Calculated properties

1. UCu$_2$P$_2$ (P-3m1): PBEsol+D3(BJ)-ATM computed band gap 0.00 eV
2. Ta$_3$Si$_5$C$_8$ (Pm), silicon-site boron ($\mathrm{B_{Si}}$) (site 3 of 5), 1-in-10 replacement: HSEsol (remark: doubtful: the cell isn't fully relaxed) density of states within about 0.4 eV of the Fermi level 0.246 states/eV per atom
3. Ge8SSe5Te2 (Pm), Sb substituting for Ge (site 6 of 8), 1 in 16: HSE (remark: doubtful: it includes the strain energy of another functional's geometry) substitution energy 0.91 eV
4. La$_2$Ir$_4$AlSn$_3$ (P-4m2), neutral lanthanum vacancy ($\mathrm{V_{La}}$), 30-atom cell, chemical potentials of the pure elements: HSE (remark: doubtful: it includes the strain energy of another functional's geometry) formation energy 4.68 eV
5. CrZrTaC3 (Imm2), Si substituting for C (site 3 of 3), 1 in 15: GGA-PBEsol (remark: doubtful: the result may have an error that comes from the set-up or the analysis) mean distance from the doped site to its 6 nearest neighbours 2.412 Å
6. alpha-Sn (Fd-3m): r2SCAN+rVV10 density of states within about 0.4 eV of the Fermi level 0.057 states/eV per atom
7. Ta$_4$Rh$_5$, (100)-oriented film, ~8 Å thick ({110} of the parent cubic lattice), outermost Rh replaced by Co: GGA-PBEsol work function 4.19 eV
8. La6Ag6BiSb5 (P321), middle pair: r²SCAN shortest distance between the two Bi atoms 6.725 Å
9. MnIn2S2Se2 (C2): r²SCAN computed widest gap near the Fermi level 1.391 eV, computed gap between filled and empty levels 1.391 eV
10. Mg$_4$AuZn$_3$ (R-3m), (10-10)-oriented surface, film thickness 4.0 Å: LDA (remark: doubtful) density of states within about 0.2 eV of the Fermi level 0.412 states/eV per atom
11. SnGe3 (Imm2), (010) surface, 20.5 Å film, hydrogen-capped: r²SCAN work function 4.30 eV
12. Sc$_2$BiS (R-3m), (11-20)-oriented surface, film thickness 7.6 Å: HSE computed band gap 0.00 eV
13. Au$_{12}$AgIn$_3$ (Amm2), neutral silver on the indium site ($\mathrm{Ag_{In}}$) (site 1 of 2), supercell of 32 atoms: r²SCAN mean outward shift of the defect site's first shell of neighbours -0.014 Å, largest shift of a host atom 0.027 Å
14. Ba$_3$Au$_2$Ge$_4$ (C2/m), (001)-oriented surface, film thickness 9.0 Å: r²SCAN density of states within about 0.2 eV of the Fermi level 0.653 states/eV per atom
15. ZrNi$_4$P$_2$ (P4$_2$/mnm), neutral nickel vacancy ($\mathrm{V_{Ni}}$), 28-atom cell, chemical potentials of the pure elements: HSE (remark: doubtful: it includes the strain energy of another functional's geometry) formation energy 1.20 eV
16. Ag2MnGeS4 (I-4), neutral Cu interstitial, 32-atom cell, from the pure elements: PET-OMat-S (machine-learned potential) formation energy 1.14 eV
17. Hf$_3$TiAl$_8$ (R3m), hafnium-site niobium ($\mathrm{Nb_{Hf}}$) (next to 12 Al, 1 Hf and 3 Ti), 1-in-12 replacement: HSE density of states within about 0.4 eV of the Fermi level 0.307 states/eV per atom
18. GaAlSb$_2$ (I-42d), (110)-oriented surface, film thickness 13.0 Å: HISS+SOC computed smallest direct gap 1.654 eV
19. Na3TeF (Pm-3m): r²SCAN lattice constant a 4.660 Å; vs expt.: a = 4.703 Å (powder, X-ray diffraction)
20. NbMo$_3$S$_3$Se$_5$ (Cm), selenium-site bromine ($\mathrm{Br_{Se}}$) (site 3 of 5), 1-in-10 replacement: rVV10 density of states within about 0.4 eV of the Fermi level 0.381 states/eV per atom
21. CdMn$_2$Br$_6$ (P-31m), two-dimensional crystal, 1L: HISS (remark: doubtful) mean electron effective mass 0.46 m_e
22. Ba2Zn (I4/mmm), Ag substituting for Zn, 1 in 9: rMS-RPBEl density of states within about 0.4 eV of the Fermi level 0.966 states/eV per atom
23. 2H-NbS$_2$, sulfur-site germanium ($\mathrm{Ge_{S}}$), with 6.25% germanium: rVV10 density of states within about 0.4 eV of the Fermi level 0.573 states/eV per atom
24. FeAsSe (P21/c): r²SCAN shortest distance between two atoms 2.305 Å
25. LaTlI, Sc substituting for La in a sheet, 1 in 8: HISS computed widest gap near the Fermi level 0.531 eV, computed gap between filled and empty levels 0.531 eV
26. Ca$_4$PtAu (P4/mmm), (101)-oriented surface, film thickness 8.1 Å: r2SCAN+D3(BJ) work function 2.75 eV
27. Li$_2$SiO$_3$ (Cmc2$_1$), neutral silicon vacancy ($\mathrm{V_{Si}}$), 36-atom cell, chemical potentials of the pure elements: GGA-PBEsol formation energy 11.35 eV
28. Co2NiAg (P4mm): GGA-PBEsol bulk modulus 186 GPa
29. RbNiBr$_3$ (P6$_3$/mmc), (10-10)-oriented surface, film thickness 12.5 Å: HISS (remark: not the ground state) ionization energy 6.67 eV
30. Si$_2$CGe (Cmm2), germanium-site arsenic ($\mathrm{As_{Ge}}$) (site 2 of 2), with 12.5% arsenic: r²SCAN density of states within about 0.4 eV of the Fermi level 0.083 states/eV per atom
31. TiPdNiGa (F-43m): r²SCAN volume 13.8 Å³/atom
32. Mg$_5$Ni (P4/mmm), (101)-oriented surface, film thickness 9.0 Å: GGA-PBEsol (remark: doubtful) density of states within about 0.2 eV of the Fermi level 0.496 states/eV per atom